Simulation summary

In experiments on Sb2S3 (Pnma), the smallest direct gap is 1.72 eV (single crystal, optical absorption). With rev-vdW-DF2, we obtain for orthorhombic antimony(III) sulfide a theoretical direct band gap of 1.344 eV.
When unstrained SnO2 (rutile, P42/mnm) is measured, the band gap is 3.8 eV (powder, UV-vis-NIR diffuse reflectance). Calculations on rutile stannic oxide (P42/mnm) (sheared by +3% between the [001] and [110] axes) with HSEsol yield a theoretical direct band gap of 2.666 eV.
Calculations on B3N2P (I-4m2) (at 20 GPa) with GFN1-xTB (tight binding) yield a theoretical direct band gap of 3.961 eV.
Calculations on InAlPAs (Pmm2) (-1.2% biaxial strain in the (010) plane) with r2SCAN meta-GGA yield a theoretical direct band gap of 1.554 eV.
Calculations on ordered BaS0.5Se0.5 (P4/mmm) (with the lattice vectors of Sr2SSe) with WC yield a theoretical direct band gap of 1.568 eV.
With GW (G0W0 from r²SCAN), we obtain for RbKTe (P4/nmm) a theoretical direct band gap of 3.498 eV.
With evGW0@r²SCAN, we obtain for Zr2TiSiO8 (C222) a theoretical direct band gap of 5.029 eV.
Calculations on CsKLi2S2 (P4mm) with DFT-LDA yield a theoretical direct band gap of 2.794 eV.
Calculations on CdZn5S3Se3 (P3m1) with r²SCANh yield a theoretical direct band gap of 2.361 eV.
With HSE06 hybrid DFT, we obtain for In2GaSb3 (I-4m2) a theoretical direct band gap of 0.256 eV.
Calculations on Zr2Pt2SnSi (R3m) with HSE06 hybrid DFT yield a theoretical direct band gap of 1.857 eV.
With mTASK, we obtain for YCuOS (P4/nmm) (with the lattice vectors of YCuOSe) a theoretical direct band gap of 2.487 eV.
In the lab, InSe (R3m) shows a smallest direct gap of 1.35 eV (rhombohedral). Calculations on γ-InSe (R3m) with B3LYP yield a theoretical direct band gap of 1.344 eV.
Calculations on Y2Ga2AlN5 (R-3m) (with the lattice vectors of Y2Sc2AlN5) with r2SCAN meta-GGA yield a theoretical direct band gap of 1.911 eV.
With rVV10, we obtain for Sb4O2S2TeSe (Cm) a theoretical direct band gap of 0.727 eV.
Calculations on BaSrHf3Se8 (Cm) (with the lattice vectors of BaSrHf3S8) with DFT (PBEsol) yield a theoretical direct band gap of 0.897 eV.
With HSE06 hybrid DFT, we obtain for Sr6Cu2AuBi3 (Immm) a theoretical direct band gap of 0.355 eV.
With WC, we obtain for BaPdS2O6 (C2/c) (with the lattice vectors of BaPdSe2O6) a theoretical direct band gap of 1.300 eV.
Calculations on ZrS2 (zirconium(IV) sulfide) (P63mc) (-4.5% isotropic strain within the (0001) plane) with HSE06+D3 yield a theoretical direct band gap of 2.315 eV, an E_strained − E_unstrained of 52.95 meV atom⁻¹ and an average in-plane stress (σ_xx + σ_yy)/2 (tensile > 0) of -8.542 GPa.
With MGGAC, we obtain for Li2ThSnSe4 (P2/m) (-2% biaxial strain in the (001) plane) a theoretical direct band gap of 1.103 eV.
Calculations on Ag2CdI4 (silver cadmium iodide) (I-42m) with WC yield a theoretical direct band gap of 1.760 eV.
With DFT-LDA, we obtain for CdZn5S4Se2 (P3m1) a theoretical direct band gap of 0.599 eV.
With HSE06 hybrid DFT, we obtain for ordered Sn0.5Ge0.5S2 (I-4) ((100) in-plane biaxial strain of +4.5%, no out-of-plane cell relaxation) a theoretical direct band gap of 3.290 eV.
With WC, we obtain for cubic KBH4 (F-43m) a theoretical direct band gap of 6.245 eV.
With DSH, we obtain for InAl3P2Sb2 (Cm) a theoretical direct band gap of 1.387 eV.
With HSE06 hybrid DFT, we obtain for InHCl (I4/mmm) a theoretical direct band gap of 3.591 eV.
Calculations on Na3TeO3F3 (R3) with MS0 yield a theoretical direct band gap of 3.131 eV.
Calculations on BaCdOPo (P63mc) with DD-r²SCANH yield a theoretical direct band gap of 1.940 eV.
With HSE06 hybrid DFT, we obtain for Mg3Cd3Se2Te4 (P3m1) a theoretical direct band gap of 1.745 eV.
Calculations on Zr2TiS2Se4 (P3m1) with HISS yield a theoretical direct band gap of 1.126 eV.
Calculations on ordered MgS0.25Te0.75 (Cm) (+1% isotropic strain within the (001) plane) with PBE0 yield a theoretical direct band gap of 3.343 eV.
Measurements on MoO3 (orthorhombic alpha-MoO3, Pnma) find a smallest direct gap of 3.2 eV (nanostructure, diffuse reflectance spectroscopy). With HSE06 hybrid DFT, we obtain for molybdic oxide-II ((001) in-plane biaxial strain of +4.5%, no out-of-plane cell relaxation) a theoretical direct band gap of 4.549 eV.